formula  space group  system  method  remark  result  experiment
Bi2Mg2NaCs  P4mm  -  DFT (r2SCAN)  -  volume 36 Å³ per atom  -
BiIn2Ni3  P-6m2  -  BEEF-vdW  -  lowest optical phonon at the zone centre (negative if imaginary) 75.72 cm⁻¹  -
SnInCu10  C2/m  -  DFT (r2SCAN)  -  lowest optical phonon at the zone centre (negative if imaginary) 44.99 cm⁻¹  -
PdV  Pmma  uniaxial [100] strain of -0.75%  HSE12  without LO-TO splitting  highest zone-center phonon frequency 233 cm⁻¹  -
NiCo4  Immm  +2.4% (100) biaxial strain, out-of-plane dimension fixed  MS0  -  computed band gap 0.0 eV  -
AlCaSr2  P4mm  -  DFT-PBEsol  -  lattice constant a 3.903 Å; lattice constant c 9.893 Å; density 2.670 g/cm³; mean distance to the nearest neighbour 3.432 Å  -
Ti3S5Se  P3m1  -  r2SCAN+D3(BJ)  doubtful: the gap is so narrow that the bands may be crossed or inverted  computed smallest direct gap 0.813 eV  -
GaCd2LiTe4  I-42m  -  DFT (r2SCAN)  -  lowest optical phonon at the zone centre (negative if imaginary) 43.48 cm⁻¹  -
Bi2Sc3Se  Immm  at the lattice parameters of Sc3Sb2Se  PET-OMAD-S (machine-learned potential)  without LO-TO splitting  highest zone-center phonon frequency 246 cm⁻¹  -
Ba2Ca2SiGeS8  Pm  -  DFT-PBEsol  -  volume 24 Å³ per atom  -
Al5C3N  P63mc  biaxial ε_∥ = -1%, (0001) plane  DFT (LDA)  -  energy relative to the unstrained cell 3.439 meV/atom; mean in-plane stress, positive in tension -4.777 GPa  -
stannite-type ZnAg2GeSe4  -  -  TM  doubtful: it includes the strain energy of another functional's geometry  formation energy -0.2 eV per atom  -
In2Ti6N  P4/mmm  -  DFT (LDA)  -  density of states within about 0.2 eV of the Fermi level 1.223 states/eV per atom  -
GaTlSSe  C2/m  uniaxial [100] strain of -3%  DD-r2SCANH  -  computed band gap 0.9 eV  -
CaNaRb2F6  Fm-3m  at 3 gigapascals  PET-OMAD-S (machine-learned potential)  -  volume 16 Å³ per atom  -
Al3Ru4Ta  Pmmm  -  SCAN  -  volume 14 Å³ per atom  -
33R-SiC  R3m  +0.5% biaxial strain in the (11-20) plane  DFT-PBEsol  -  volume 10 Å³ per atom  unstrained SiC (P3m1): volume 10.34 Å³/atom (diffraction)
In2Al2As3Bi  R3m  -  PET-MAD-S 1.6 (machine-learned potential)  -  volume 28 Å³ per atom  -
PtSi4C4Sn  P3m1  biaxial ε_∥ = +1%, (11-20) plane  HSE12s+SOC  -  density of states within about 0.2 eV of the Fermi level 0.135 states/eV per atom; energy relative to the unstrained cell 3.179 meV/atom; mean in-plane stress, positive in tension 4.044 GPa  -
ordered Cd0.25Zn0.75Se  R3m  biaxial ε_∥ = -1.2%, (11-20) plane  GW (G₀W₀@r2SCAN)  -  computed smallest direct gap 2.025 eV  Cd0.25Zn0.75Se (alloy, F-43m): band gap 2.46 eV (film, 15 K, photoluminescence)
VMoF6  R-3  +1.5% uniaxial strain along [11-20]  HISS  -  computed band gap 3.8 eV  -
In5GaAl2O12  P1  +2% biaxial strain in the (100) plane  DFT-PBEsol  without LO-TO splitting  highest zone-center phonon frequency 686 cm⁻¹  -
chalcopyrite BeSiN2  I-42d  -  HISS  without LO-TO splitting  highest zone-center phonon frequency 939 cm⁻¹  -
Ta3W5N8  C2/m  -  DFT (r2SCAN)  -  formation energy -0.6 eV per atom  -